DFT results

compound, symmetry, case, theory, remark, result, experiment
Rb2ZrClI4Br, I4mm, -, PET-MAD-S 1.6 (machine-learned potential), -, Γ-point frequency of the computational cell's topmost phonon branch 316.4 cm^-1, -
PbZnSe2, "Cm, No. 8", with the lattice vectors of CdZnSe2, r²SCAN, without LO-TO splitting, top zone-centre optical mode 263 cm^-1, -
NaGaAs, C2/m, -2% biaxial strain in the (001) plane, B3LYP, without LO-TO splitting, top zone-centre optical mode 268 cm^-1, -
Cd4STe3, "Cm, No. 8", -, optB88-vdW, -, volume 32.6 Å³/atom, -
ScInAl2N4, "P-4m2, No. 115", -, SCAN, -, volume 12.5 Å³/atom, -
Mg2Hg4STe5, "P3m1, No. 156", -, GGA-PBEsol, -, frequency of the lowest Γ-point optical mode (negative values denote imaginary frequencies) 15.28 cm^-1, -
MnInNO, Pmc21, on the lattice of MgInNO, GGA-PBEsol, -, frequency of the lowest Γ-point optical mode (negative values denote imaginary frequencies) 62.62 cm^-1, -
Cs2NiF5, "P4/mmm, No. 123", -, r2SCAN+rVV10, -, E_form -2.65 eV/atom, -
B3N2As, "P3m1, No. 156", P = 2 GPa, TASK, -, DOS within ~0.2 eV of EF 0.066 states/eV per atom, -
Ga2Al3N5, R3m, at 2 GPa, LAK, -, theoretical bandgap 3.88 eV, "Ga2Al3N5 (alloy, P63mc): band gap 5.0 eV (film, 10 K, band-edge photoluminescence peak)"
Ga2Te3, "C2/m, No. 12", -, HSE06+D3(BJ), -, theoretical bandgap 0.73 eV, "Ga2Te3 (defect zincblende, F-43m): band gap 1.35 eV"
NaBeP, P63/mmc, -, MACE-MPA-0 (machine-learned potential), -, volume 17.0 Å³/atom, -
GeHfO3, R3m, -, r²SCAN, -, average κL at 300 K 9.760 W/mK; lattice contribution to the thermal conductivity normal to the c axis at 300 K 10.94 W/mK; lattice thermal conductivity κL along c at 300 K 7.406 W/mK; directionally averaged lattice thermal conductivity at 300 K without isotope scattering 9.865 W/mK, -
AlAs, -, -1.5% isotropic strain within the (001) plane, HSE06+BSE, -, BSE refractive index at 589 nm 3.382, unstrained AlAs (F-43m): refractive index 3.18 (near band-gap wavelength)
Mg2HfZr7Zn2, "I4mm, No. 107", "ε_[001] = +3%, uniaxial", HSE, -, theoretical bandgap 0.00 eV, -
BaSrNb2O6, "Fm-3m, No. 225", -, LDA, -, volume 12.8 Å³/atom, -
Eu3MgSe2Te2, "R3m, No. 160", -, PET-OMat-S (machine-learned potential), -, frequency of the lowest Γ-point optical mode (negative values denote imaginary frequencies) 43.64 cm^-1, -
KNa2CuO2, "I4/mmm, No. 139", -, AFQMC, -, cohesion energy 3.262 eV/atom, -
Sc2RuNi, "P4/mmm, No. 123", -, LDA, -, E_form -0.59 eV/atom, -
HfCu4Au, "F-43m, No. 216", -, BLYP, -, volume 14.8 Å³/atom, -
La3YBi4, "Cmmm, No. 65", under +2.25% shear between [100] and [001], BEEF-vdW, -, DOS within ~0.2 eV of EF 0.127 states/eV per atom; ΔE vs. the undeformed cell 2.862 meV/atom; shear stress component 1.122 GPa, -
Sc2ZrCo3, "P4/mmm, No. 123", -, MACE-MPA-0 (machine-learned potential), -, volume 15.7 Å³/atom, -
Al2PtPd, "P4/mmm, No. 123", -, r²SCAN, -, E_form -0.96 eV/atom, -
CsLiHfBr4Cl2, "C2, No. 5", -, HSE, -, theoretical lowest direct band-gap energy E_dir 4.776 eV, -